Calculated properties

Within r²SCAN+U, Cs4Fe5Ge4Si3O24 (P-1) is found to have a V/N of 17.4 A^3/atom.

Within r²SCAN+rVV10, YScRh2Te2 (I-42d) is found to have a bulk modulus B of 116 GPa.

NaMg2InTe4 (#121) was studied in r²SCAN+rVV10, where its formation energy per atom equals -0.86 eV/atom.

Within hybrid DFT (HSE06), Rb11SbTe4 (#87) is found to have a theoretical E_g (direct) of 1.29 eV and a theoretical energy gap including spin-orbit interaction of 1.14 eV.

Within TASK, LaY7N8 (Fm-3m) is found to have a theoretical electronic band gap of 1.07 eV.

The (101) surface of Li2PrBO4 (I-42m) was studied in DFT (r2SCAN), where its specific surface energy equals 1.01 J/m².

Within DFT (r2SCAN), KBa7Bi3Se3 (#146) is found to have a density ρ of 5.63 g/cc, an energy relative to the most stable decomposition products of 61 meV atom⁻¹ and a cohesion energy of 3.69 eV/atom.

Measurements on GdAlO3 (Pnma) find an optical gap of 7.08 eV (host exciton energy). GdAlO3 (#167) was studied in hybrid DFT (HSE06), where its theoretical electronic band gap equals 6.57 eV.

Experiment gives CoS (amorphous) a density of 5.45 g/cm³. Within DFT-PBEsol, CoS (#216) is found to have a density ρ of 5.18 g/cc, an energy relative to the most stable decomposition products of 191 meV atom⁻¹ and an electronic DOS g(E_F) of 1.05 per eV per atom.

Within DFT (r2SCAN), a neutral Ni vacancy in NiPd3Be4 (P4/mmm) is found to have a change in net spin moment caused by a single vacancy of 0.00 Bohr magnetons.

Fe22GaB6 (F-43m) was studied in DFT (r2SCAN), where its formation energy per atom equals -0.12 eV/atom.

Within DFT (r2SCAN), Hf6TeO14 (#2) is found to have a rigidity modulus of 83 GPa and a modulus of elasticity of 212 GPa.

a (NH4)2C4O4(13-1) slab (#12) was studied in r²SCAN+rVV10, where its specific surface energy equals 0.34 J/m².

Within DFT (r2SCAN), Bi2Mg6O9 (P-1) is found to have a magnetization M of 0.00 μ_B/atom.

BiTi2O4 (C2/m) was studied in DFT (r2SCAN), where its rigidity modulus equals 18 GPa and its modulus of elasticity equals 46 GPa.

Within DFT (r2SCAN), Sr10Al4Si6O (#71) is found to have a bulk modulus B of 44 GPa.

Interstitial H in Ba2Bi2O5 (#14) was studied in derived from the study of a defect (r²SCAN, against HSE06's band edges), and from the study of self-trapping (r²SCAN, with the carrier's self-interaction removed), where its energy cost of replacing a hole with a proton equals -1.06 eV.

MgHf3C2N2 (R-3m) was studied in DFT (r2SCAN), where its density ρ equals 10.68 g/cc, its energy relative to the most stable decomposition products equals 41 meV atom⁻¹, its cohesion energy equals 7.04 eV/atom and its electronic DOS g(E_F) equals 0.09 per eV per atom.

BeB12H12 (R-3) was studied in hybrid DFT (HSE06), where its theoretical E_g (direct) equals 6.74 eV.

Within GW (G₀W₀@r²SCAN), Mg12Zn3GeSe16 (I-43m) (start: r²SCAN) is found to have a theoretical electronic band gap of 2.89 eV.

Within HSE06, as a correction to r²SCAN+rVV10, a Li2Mo2O7(100) slab (#36) is found to have a HSE06 ionisation potential (IP) of 9.59 eV and an electron affinity χ of the lowest-energy surface calculated with HSE06 of 6.75 eV.

Within DFT (r2SCAN), ScCo8Ru8InAl14 (#115) is found to have a formation energy per atom of -0.58 eV/atom.

Ag2Ge13O24 (P21/c) was studied in hybrid DFT (HSE06), where its theoretical electronic band gap equals 0.00 eV.

NaGd2Al3Si2O12 (#142) was studied in DFT (r2SCAN), where its density ρ equals 5.19 g/cc, its energy relative to the most stable decomposition products equals 40 meV atom⁻¹ and its cohesion energy equals 6.43 eV/atom.

a NbIr2(001) slab (#124) was studied in r²SCAN+rVV10, where its specific surface energy equals 2.20 J/m².

Within r²SCAN+rVV10, ordered GaSb0.2As0.8 (#82) is found to have a density ρ of 5.42 g/cc, an energy relative to the most stable decomposition products of 13 meV atom⁻¹ and a cohesion energy of 3.40 eV/atom.

Within DFT-PBEsol, a U2Co3Be(10-10) slab (#194) (no spin) is found to have a specific surface energy of 2.78 J/m².

Within DFT (r2SCAN), Sm2Zr2O5SeS (#12) is found to have a bulk modulus B of 129 GPa.

Within r²SCAN+U, Ba7LaCu4(CO4)(AsO4)7 (Pm) is found to have a density ρ of 4.60 g/cc and an energy relative to the most stable decomposition products of 58 meV atom⁻¹.

Zr2(CN2)N2 (#164) was studied in DFT (r2SCAN), where its bulk modulus B equals 170 GPa.

Within hybrid DFT (HSE06), Y2O2Te (#139) is found to have a V/N of 19.1 A^3/atom.

Within DD-RSH-CAM with spin-orbit coupling, SbTe2F6 (#2) is found to have a theoretical electronic band gap of 2.14 eV.